compound, space group, system, method, remark, result, expt.
Sb2SeTe2, R3m, "sheet, 1 layer", PET-MAD-S 1.6+D3(BJ) (machine-learned potential), -, cleavage energy 0.38 J/m2, -
boron monophosphide, -, two-dimensional structure, PBEsol, -, electron affinity 4.30 eV, -
Sb2SSeTe, R3m, -, PBE+D3(BJ), -, volume 26.8 Å³/atom, -
Ge4SnSiN8, R3m, -, PBE, -, hole mass (harmonic mean over directions) 0.726 m_e, -
WS2, P63/mmc, "sheet, 4 layers", LDA, -, electron affinity 4.31 eV, "WS2 (R3m): electron affinity = 3.62 eV (film, 1 layer, inverse photoemission with UPS)"
rocksalt hafnium(III) nitride, #225, -, PET-OMAD-S (machine-learned potential), -, bulk modulus 264 GPa, bulk modulus = 260 GPa
Ga2TeSe, R3m, "sheet, 3 layers", r2SCAN+D4, doubtful, electron affinity 3.65 eV, -
wurtzite beryllium monoxide, -, -, HSE06@PBE, -, calculated band gap 9.52 eV, "band gap = 10.59 eV (ground-state structure, not zinc-blende; at Γ)"
trigonal WMoSe₃Te, #156, "point defect Se(W)× (next to 6 Se), 36-atom cell, from the pure elements", LDA, doubtful: it includes the strain energy of another functional's geometry, formation energy 4.29 eV, -
cubic Si₃Ge₅, #215, -, r2SCAN, -, bulk modulus 81 GPa, -
HfTiO4, P21, "(001) surface, 15.2 Å film", PBEsol, -, mean distance to the nearest neighbour 1.936 Å; distance between the film's outermost nuclei 15.37 Å; shortest distance between two atoms 1.816 Å, -
NbW, Cmmm, -, PBEsol+SOC, -, calculated band gap 0.00 eV, -
orthorhombic vanadium oxymonochloride, #59, "two-dimensional structure, 1 layer", PBE+U, -, electron affinity 4.70 eV, -
tetragonal K₅Sr₂As₃, #139, -, PBEsol, doubtful: the gap is so narrow that the bands may be inverted, hole mass (harmonic mean over directions) 0.446 m_e, -
orthorhombic CaPbTi₂O₆, #25, -, HSE06, -, calculated band gap 3.90 eV, -
monoclinic HfSi₂N₄, #6, -, GFN1-xTB (tight binding), -, volume 12.9 Å³/atom, -
copper, -, "point defect Vac(Cu)×, 27-atom cell, from the pure elements", GFN1-xTB (tight binding), -, formation energy 0.19 eV, "Cu (fcc, Fm-3m): vacancy formation energy = 1.27 eV (quenching)"
beta-trigermanium tetranitride (0001) surface, #176, 4.7 Å film, PBE, -, electron affinity 5.71 eV, -
zinc-blende CuCl, F-43m, -, r2SCAN, -, volume 19.2 Å³/atom, volume = 19.90 Å³/atom (diffraction)
rhombohedral GeSi₃, #160, "point defect Vac(Ge)×, 64-atom cell", PBEsol, -, calculated gap between filled and empty levels 0.000 eV, -
ScInAl2O6, R3, -, PBEsol, doubtful: it includes the strain energy of another functional's geometry, energy of mixing from InAlO3 and ScAlO3 in the R3c structure 4.906 meV/atom, -
trigonal InGaSb₂ (112̄0) surface, #156, 9.1 Å film, PBE, -, ionization energy 4.76 eV, -
rhombohedral KTiPBr, #160, -, PET-OMat-S (machine-learned potential), -, bulk modulus 35 GPa, -
PtPdSe4, P21/c, "(010) surface, 11.6 Å film", PBEsol, -, mean distance to the nearest neighbour 2.403 Å; distance between the film's outermost nuclei 9.429 Å; shortest distance between two atoms 2.355 Å, -